rock salt thorium nitride (space group Fm-3m) by r²SCAN → G 91 GPa, E 236 GPa
CsCu2F7 (space group Pmma) by r²SCAN → volume 14.3 Å^3/atom
LiPt2Be (space group Fm-3m) by r²SCAN → volume 11.6 Å^3/atom
defect chalcopyrite zinc indium telluride by r2SCAN with spin-orbit coupling → split-off energy Δ0 at the VBM in r²SCAN 0.803 eV, r2SCAN spin splitting at the valence band maximum 1 meV, r2SCAN Rashba coefficient αR at the valence band maximum 0.19 eV Å, CBM spin splitting (r2SCAN) 2 meV, r2SCAN Rashba coefficient αR at the CBM 0.26 eV Å
CsZnAlTe3 (space group C2221) by GGA-PBE → volumetric mass density 4.31 g/cm3, energy above the convex hull of competing phases 17 meV/atom, cohesive energy of the solid 2.76 eV per atom
NbSeI (space group F-43m) by optB86b-vdW (remark: the magnetic order is undecided) → highest magnetic moment on any atom 0.38 Bohr magnetons, μ_0M_s 0.07 T, magnetic energy difference ΔE = E_other − EFM (lowest-energy other order) 0.0 meV per magnetic atom
CaEuTh2P4 (space group R-3m) by r²SCAN (remark: the magnetic order is undecided) → net magnetization 0.00 Bohr magnetons per atom
K6VSbTe3 (space group P63mc) by r²SCAN (remark: the magnetic order is undecided) → net magnetization 0.18 Bohr magnetons per atom
ZrGa2 (space group Fd-3m) by r²SCAN → net magnetization 0.00 Bohr magnetons per atom
Y2CuTe3Cl (space group P3m1) by r2SCAN with spin-orbit coupling → r2SCAN spin splitting at the valence band maximum 0.000 meV, r2SCAN Rashba coefficient αR at the valence band maximum 0.00 eV Å, CBM spin splitting (r2SCAN) 0.000 meV, r2SCAN Rashba coefficient αR at the CBM 0.13 eV Å, uniaxial spin fraction at the CB edge (r2SCAN) 99 %
cesium titanium(IV) iodide (space group P-3m1) by rev-vdW-DF2 → volume 40.7 Å^3/atom
KNaO (space group C2/c) by HSE → formation energy per atom -1.04 eV per atom
CaPdSn (space group Pnma) by the RPA on formation and cohesion (on PBEsol's orbitals) → E_coh (RPA) 3.53 eV per atom
strontium nickelate (space group P6322), no spin by r²SCAN → formation energy per atom -1.88 eV per atom
YGeTaO6 (space group P312) by GGA-PBE → volume 12.5 Å^3/atom
zirconium chloronitride (space group Pmmn) by GGA-PBE → theoretical min. direct gap 1.83 eV; vs measured: ZrNCl (R-3m): smallest direct gap 3.4 eV (at an unstated temperature, by optical absorption)
VMnCo2As2 (space group I-42d) by r²SCAN → formation energy per atom -0.38 eV per atom
Mn4Be3 (space group P6/mmm), double counting: fixed, kelvin: 600 by PBEsol+DMFT at 600 K with a fixed double counting → percentage of magnetic-ion-derived states at the poorer edge of the DMFT gap Eg, reported as 0 if Eg is zero or set by a wide band 0.0 %
Mn3Se4 (space group C2/m) by r²SCAN → highest magnetic moment on any atom 4.23 Bohr magnetons, μ_0M_s 1.02 T, spin polarization ratio at the Fermi energy (absolute value) 100 %, magnetic energy difference ΔE = E_other − EFM (lowest-energy other order) 17 meV per magnetic atom
Sc(SO4)Br (space group Pnma) by G0W0 from r2SCAN → theoretical difference between the direct and fundamental G0W0 band gaps without excitonic effects 0.00 eV
K6Ni2O7 (space group P-1) by r²SCAN → formation energy per atom -1.28 eV per atom
Fe7Al (space group Im-3m) by GGA-PBE → volumetric mass density 7.37 g/cm3, energy above the convex hull of competing phases 15 meV/atom, cohesive energy of the solid 4.81 eV per atom, DOS at the Fermi level 0.94 per eV per atom
CsLuF4 (space group P63/mmc) by HSE → formation energy per atom -3.74 eV per atom
Ba3La2Al2O7(O2)2 (space group I4mm) by r²SCAN → volume 14.0 Å^3/atom